compound, symmetry, system, theory, remark, volume [Å³ per atom], experimental value
Mo4 S3 Se5, "P3m1, #156", -0.8% biaxial strain in the (0001) plane, GFN1-xTB (tight binding), doubtful: it relaxed to a cell whose proportions differ from the given one's by over 8%, 19.1, -
Nb1 P4 Ta1, "Cm, #8", +1.2% uniaxial strain along [100], AM05, -, 15.6, -
K4 P2 Zn1, "C222_1, #20", +4.5% biaxial strain in the (001) plane, r2SCAN, -, 33.4, unstrained K4 P2 Zn1 (R-3m): volume 34.53 Å³/atom (diffraction)
Al1 In1 N2, "Cm, #8", Cm order with 54% unlike pairs, PET-OMat-S (machine-learned potential), -, 13.2, -
Cs2 F4 Ni1, "I4/mmm, #139", -, PBE+U, -, 19.3, -
C49 TiSi2, Cmcm, -, vdW-DF, -, 15.1, TiSi2 (Fddd): volume 14.14 Å³/atom (diffraction)
Nb1 Ru2 Ti1, "Pmma, #51", -, MACE-MPA-0 (machine-learned potential), -, 15.4, -
Al2 Bi1 O6 Sc1, "R3, #146", -1.6% uniaxial strain along [0001], MACE-MPA-0 (machine-learned potential), -, 10.7, -
Br1 Cl2 Cs3 I1 K1, "P4/mmm, #123", -, LDA, -, 42.1, -
Al2 Ga1 In1 O6, "Cm, #8", -, PBE, -, 11.6, -
Pd1 Pt1 Te2, "P-3m1, #164", -, PBEsol, -, 21.1, -
Al1 As2 Ga1, "F-43m, #216", -, PBEsol, -, 22.8, -
Co7 Mo4 Ti2, "R3m, #160", -, r2SCAN, -, 12.5, -
Pb3HgVP4, P-43m, at 2 GPa, PET-MAD-S 1.6 (machine-learned potential), -, 26.4, -
hexagonal Pd2Ge, "P-62m, #189", +3% biaxial strain in the (0001) plane, PBE, -, 15.7, -
Re1 Se3 Ta1 Te1, "P3m1, #156", at 1.5 GPa, PBE+D3(BJ), -, 20.9, -
Ge3 Si1, "P3m1, #156", +2.4% uniaxial strain along [11-20], PET-OMAD-S (machine-learned potential), -, 22.2, -
B2 CoGa, "Pm-3m, #221", -, r2SCAN, -, 11.5, volume 11.98 Å³/atom (diffraction)
Ge2 Pt6 Si1, "P-6, #174", -, PET-OMat-S (machine-learned potential), -, 15.6, -
SnGe, I-4m2, +0.5% biaxial strain in the (110) plane, PBE, -, 23.9, -
Ag1 Ca1 Y6, "P-6m2, #187", -, SevenNet-l3i5 (machine-learned potential), -, 31.4, -
rock-salt YSe, Fm-3m, -, AM05, -, 23.1, volume 23.19 Å³/atom (diffraction)
WMoO6, C2/m, -, PET-OMat-S (machine-learned potential), -, 14.1, -
Ba1 Hf1 O6 Pb1 Zr1, "P4mm, #99", at 5 GPa, PBEsol, -, 13.9, -
Mg1 O2 Zn1, "P3m1, #156", P3m1 order with 33% unlike pairs, MACE-MPA-0 (machine-learned potential), -, 12.3, -
Nb1 S1 Se1, "P3m1, #156", +2.4% biaxial strain in the (0001) plane, GFN1-xTB (tight binding), -, 16.8, -
Al2 Cu1 Ti1, "R3m, #160", -, PBEsol, -, 14.9, -
Ni1 Ti2, "Fd-3m, #227", at 3 GPa, PET-MAD-S 1.6 (machine-learned potential), -, 14.5, Ni1 Ti2 (Fd-3m) at ambient pressure: volume 14.94 Å³/atom (diffraction)
Eu5Si2Sb2, Cmce, -, PBE+U, -, 32.4, -
Al, -, -, PBEsol, -, 16.2, volume 16.41 Å³/atom (diffraction)
Al3 Co1, "P4/mmm, #123", -, MEAM (force field), -, 14.1, -
Pd3 Rb2 Se4, "Fddd, #70", -1.5% biaxial strain in the (001) plane, PBEsol, -, 25.9, -